First-principles data

- AgCuIn<sub>2</sub>Te<sub>4</sub> (silver copper indium telluride) (I-42m, no. 121): r2SCAN+rVV10 bulk elastic modulus 49 GPa
- Ba<sub>4</sub>Fe<sub>2</sub>H<sub>15</sub>KLi<sub>2</sub> (P-3m1, no. 164): r2SCAN bulk elastic modulus 38 GPa
- BeAl2Ta2O9 (R-3c): r2SCAN bulk elastic modulus 256 GPa
- Li<sub>2</sub>ThS<sub>3</sub> (lithium thorium sulfide) (C2/m, no. 12): r2SCAN bulk elastic modulus 40 GPa
- LiLu2Mg2AsS4 (C2/m): r2SCAN bulk elastic modulus 68 GPa
- Bi<sub>2</sub>LaLi<sub>3</sub>O<sub>12</sub>Te<sub>2</sub> (I4<sub>1</sub>/acd, no. 142): r2SCAN bulk elastic modulus 111 GPa
- Bi4In8Ga4O21 (Cm): PBEsol bulk elastic modulus 120 GPa
- Ti<sub>2</sub>VB<sub>3</sub> (titanium vanadium boride) (Cmcm, no. 63): r2SCAN bulk elastic modulus 235 GPa
- β-gallium selenide (P6<sub>3</sub>/mmc, no. 194): r2SCAN+D4 bulk elastic modulus 30 GPa [lab value: GaSe (P-6m2): bulk modulus 34 GPa (give or take 2, by compression)]
- ordered Mg<sub>0.5</sub>Zn<sub>0.5</sub>In (P4/mmm, no. 123): r2SCAN+rVV10 bulk elastic modulus 54 GPa
- MgAl8NO13F3 (P-1): r2SCAN+rVV10 bulk elastic modulus 136 GPa
- AlAs<sub>4</sub>BeInSi (I-4, no. 82): r2SCAN+rVV10 bulk elastic modulus 76 GPa
- Rb3LiF4 (R-3c): r2SCAN bulk elastic modulus 30 GPa
- BaPd<sub>3</sub>Sb<sub>4</sub> (barium palladium antimonide) (Cmcm, no. 63): r2SCAN bulk elastic modulus 72 GPa
- A7 P (R-3m): r2SCAN+D4 bulk elastic modulus 69 GPa [lab value: bulk modulus 46 GPa (rhombohedral, powder, high-pressure phase, extrapolated to zero pressure, diamond anvil XRD)]
- SrPb<sub>2</sub>CdO<sub>6</sub> (strontium lead cadmium oxide) (R3, no. 146): r2SCAN bulk elastic modulus 115 GPa
- CoHfNiSi<sub>2</sub>Ta (R3m, no. 160): r2SCAN bulk elastic modulus 190 GPa
- BeWN2 (P63mc): r2SCAN+rVV10 bulk elastic modulus 311 GPa
- LaO<sub>24</sub>Sr<sub>7</sub>Ta<sub>6</sub>V<sub>2</sub> (R3, no. 146): r2SCAN bulk elastic modulus 169 GPa
- KAuAl<sub>2</sub>Te<sub>4</sub> (potassium gold aluminum telluride) (I4<sub>1</sub>/acd, no. 142): r2SCAN bulk elastic modulus 23 GPa
- BCPSi (R3m, no. 160): r2SCAN+rVV10 bulk elastic modulus 193 GPa
- BaTeO3 (P41): r2SCAN bulk elastic modulus 32 GPa
- Cs<sub>3</sub>Bi<sub>7</sub> intermetallic (P2<sub>1</sub>2<sub>1</sub>2<sub>1</sub>, no. 19): r2SCAN+rVV10 bulk elastic modulus 10 GPa
- Ca<sub>3</sub>Sc<sub>4</sub>O<sub>8</sub> (calcium scandium oxide) (R-3m, no. 166): r2SCAN bulk elastic modulus 141 GPa